Calculated properties

tetragonal C4 Nb1 Zr4 (space group I4/m), (001) face, thickness t = 4.7 Å
functional: DFT-HSE06
remark: doubtful: it includes the strain energy of another functional's geometry
surface energy σ: 1.78 J/m^2

monoclinic Nb1 O4 Rh1 (space group P2/c), (010) face, thickness t = 17.1 Å
functional: DFT-HSE06
calculated smallest valence-to-conduction band gap at the same k-point: 2.438 eV

ZrMoO4 (space group Cmmm), (100) surface, 6.7 Å film
functional: HISS
max. atomic spin moment m_s: 1.175 μ_B

hexagonal Pd1 Sb1 Sr1 (space group P-6m2)
functional: DFT-PBEsol
average volume per atom: 26.2 A^3/atom

MgTa2O6 (space group P42/mnm), Re substituting for Ta, 1 in 8
functional: DFT-HSE06
remark: doubtful: it includes the strain energy of another functional's geometry
energy of substitution: 5.78 eV

NiAuAgIn2 (space group P3m1), neutral Ag-on-Au antisite, 30-atom cell, from the pure elements
functional: vdW-DF2
remark: doubtful: it includes the strain energy of another functional's geometry
formation enthalpy: 0.22 eV

rhombohedral Al2 As1 P1 (space group R-3m)
functional: r2SCAN+SOC
N(E) within ~0.4 eV of E_F: 0.277 states/eV per atom

Fe8Sn (space group I4/mmm)
functional: DFT-r2SCAN
remark: doubtful: it relaxed to a cell whose proportions differ from the given one's by over 8%
average volume per atom: 12.9 A^3/atom

Pu2Rh2In (space group P4/mbm), (100) surface, 3.7 Å film
functional: DFT-PBEsol
N(E) within ~0.2 eV of E_F: 3.755 states/eV per atom
spin polarization near the Fermi level: 84.49 %
max. atomic spin moment m_s: 4.787 μ_B

rhombohedral Cs1 Li3 Nb1 S12 Ta3 (space group R-3)
functional: MACE-MPA-0 (machine-learned potential)
formation enthalpy: -0.88 eV atom⁻¹

UWC2 (space group Pnma), (100) surface, 11.2 Å film
functional: DFT-HSE06
work function Φ: 3.87 eV

monoclinic Cl4 Cs1 K2 Rb1 (space group P2/m), neutral Cl self-interstitial, 32-atom host supercell, chemical potentials taken from the elemental phases
functional: r2SCAN+rVV10
remark: doubtful: it includes the strain energy of another functional's geometry
formation enthalpy: 0.73 eV

rhombohedral Al7 As6 Sb1 (space group R3m), neutral As vacancy (site 1 of 6), 42-atom host supercell, chemical potentials taken from the elemental phases
functional: PET-OMat-S+D3(BJ) (machine-learned potential)
formation enthalpy: 3.73 eV

GdZnSn2 (space group P4/nmm), (101) surface, 11.9 Å film
functional: DFT-PBEsol
N(E) within ~0.2 eV of E_F: 0.640 states/eV per atom
spin polarization near the Fermi level: -15.24 %
max. atomic spin moment m_s: 7.012 μ_B

trigonal Cd4 Hg2 Se3 Te3 (space group P3m1)
functional: OFR2
calculated ε(lowest unoccupied) − ε(highest occupied): 0.000 eV

Ba4Hg2As3P (space group Cm)
functional: DFT-r2SCAN
electron band mass: 0.15 m₀

YBiO3 (space group C2/c), Sn substituting for Bi, 1 in 8
functional: DFT-r2SCAN
calculated largest energy gap near the Fermi level: 1.153 eV
calculated ε(lowest unoccupied) − ε(highest occupied): 0.963 eV
measured: YBiO3 (defective fluorite-type cubic, Fm-3m): smallest direct gap 3.6 eV (film, spectroscopic ellipsometry and optical transmission)

tetragonal Au1 Ba1 Ga2 Zn1 (space group I-4m2), (100) face, thickness t = 9.2 Å
functional: DFT-PBEsol
surface energy σ: 0.80 J/m^2

trigonal Ag1 Al2 Cu3 (space group P3m1), neutral Ag vacancy, 54-atom host supercell, chemical potentials taken from the elemental phases
functional: GAM
remark: doubtful: it includes the strain energy of another functional's geometry
formation enthalpy: 0.65 eV

ThPt2 (space group I4/mmm), (001) surface, 14.3 Å film
functional: SOGGA
work function Φ: 3.56 eV

Ag1 In5 Mg4, (110)-oriented film, ~9 Å thick, outermost In replaced by Cd
functional: DFT-PBEsol
calculated VBM–CBM gap: 0.00 eV

monoclinic La5 P4 Sb1 (space group C2/m)
functional: DFT-r2SCAN
average volume per atom: 29.4 A^3/atom

V9Ir (space group C2/m), (010) surface, 8.4 Å film
functional: DFT-HSE06
work function Φ: 4.86 eV

trigonal Se6 Sn2 Zr1 (space group P-3m1), neutral Zr vacancy, 36-atom host supercell, chemical potentials taken from the elemental phases
functional: OFR2
remark: doubtful: it includes the strain energy of another functional's geometry
formation enthalpy: 6.80 eV

monoclinic C1 Hf4 N4 Nb1 (space group Cm), neutral interstitial O, 30 atoms per supercell
functional: DFT-HSE06
N(E) within ~0.4 eV of E_F: 0.214 states/eV per atom

tetragonal Cl4 Fe1 Li1 (space group I-4), (100) face, thickness t = 11.1 Å
functional: DFT-PBEsol
surface energy σ: 0.07 J/m^2

LaGa3Al (space group I4mm), (100) surface, 9.0 Å film
functional: DFT-PBEsol
surface energy σ: 0.77 J/m^2

tetragonal Si2 Ta3 (space group P4/mbm)
functional: DFT-PBEsol
bulk modulus: 224 GPa

Ti2Ru4PtAl3 (space group R3m), (11-20) surface, 4.3 Å film
functional: r2SCAN+SOC
remark: doubtful: it includes the strain energy of another functional's geometry
surface energy σ: 2.49 J/m^2

Sr3Ag3Zn7Ga (space group P1), far pair
functional: DFT-PBEsol
N(E) within ~0.4 eV of E_F: 0.438 states/eV per atom

MgMn2F6 (space group R-3), (0001) surface, 5.1 Å film
functional: HSE12
max. atomic spin moment m_s: 4.486 μ_B

triclinic Te5 Ti3 (space group P-1), neutral Te vacancy (site 3 of 5), 32 atoms per supercell
functional: DFT-HSE06
N(E) within ~0.4 eV of E_F: 0.515 states/eV per atom